Computed values

formula, space group, case, method, remark, result, measured
SiGe, P63/mmc, -, optB88-vdW, -, average volume per atom 19.2 Å³ per atom, -
rhombohedral Zr5C2N3, R-3m, biaxially strained by -1.5% in the (0001) plane, PET-OMAD-S (machine-learned potential), -, elastic strain energy 7.355 meV per atom; half-trace of the in-plane stress tensor (compression negative) -6.539 GPa, -
rhombohedral VCo3Si4, R3, -, SevenNet-l3i5 (machine-learned potential), -, lowest q = 0 optical phonon frequency ν_opt (minus sign if imaginary) 158.0 cm^-1, -
hexagonal TaNbN2, P-6, -, MACE-MPA-0 (machine-learned potential), without LO-TO splitting, highest phonon wavenumber at q = 0 (without LO–TO splitting) 550 cm^-1, -
orthorhombic TaNbC2, Pmm2, -, r2SCAN, -, average volume per atom 11.6 Å³ per atom, -
rock-salt InN, Fm-3m, -, PBE, without LO-TO splitting, highest phonon wavenumber at q = 0 (without LO–TO splitting) 244 cm^-1, "InN (F-43m): highest zone-centre phonon = 457 cm⁻¹ (film, Raman scattering)"
hexagonal Be3InPSb2, P-6m2, -, PBE, -, N(E) within ~0.2 eV of E_F 0.254 states/eV per atom, -
trigonal Hf2S3Te, P3m1, -, optB88-vdW, -, N(E) within ~0.2 eV of E_F 0.377 states/eV per atom, -
orthorhombic SnGeSe2, Pmc21, uniaxial [100] strain of +1%, LDA, -, hole effective mass m_h* harmonically averaged over directions 0.333 m0, -
Ir3Co, Cmmm, +2.25% biaxial strain in the (001) plane, PBEsol, -, N(E) within ~0.4 eV of E_F 1.248 states/eV per atom; largest single-site spin moment (m_max) 1.495 μ_B; elastic strain energy 27.99 meV per atom; half-trace of the in-plane stress tensor (compression negative) 14.35 GPa, -
orthorhombic PdNiGe2, Pmn21, biaxially strained by -2.4% in the (010) plane, PBE, -, longest Ge–X distance (X = first-shell neighbor) 2.934 Å; strain perpendicular to the (010) plane 3.197 %, -
orthorhombic RuIrO4, Cmmm, -, r2SCAN, -, N(E) within ~0.2 eV of E_F 0.432 states/eV per atom, -
NbCr2Si6, C222, -, PET-MAD-S 1.6 (machine-learned potential), -, average volume per atom 12.7 Å³ per atom, -
orthorhombic Co2PtNi, Cmmm, uniaxial [001] strain of -0.75%, PBEsol, -, computed band-gap energy 0.00 eV, -
zinc-blende GaN, F-43m, -0.75% biaxial strain in the (001) plane, PBE, -, lowest q = 0 optical phonon frequency ν_opt (minus sign if imaginary) 520.7 cm^-1; one-third of the trace of the high-frequency dielectric tensor 6.101; directionally averaged long-wavelength refractive index 2.470, "unstrained GaN (zinc blende, F-43m): electronic permittivity = 5.35 (single crystal, 300 K); unstrained GaN (zincblende, F-43m): refractive index = 2.5 (at 413 nm)"
orthorhombic B3P2N, Cmc21, -, PET-OMAD-S (machine-learned potential), -, average volume per atom 9.4 Å³ per atom, -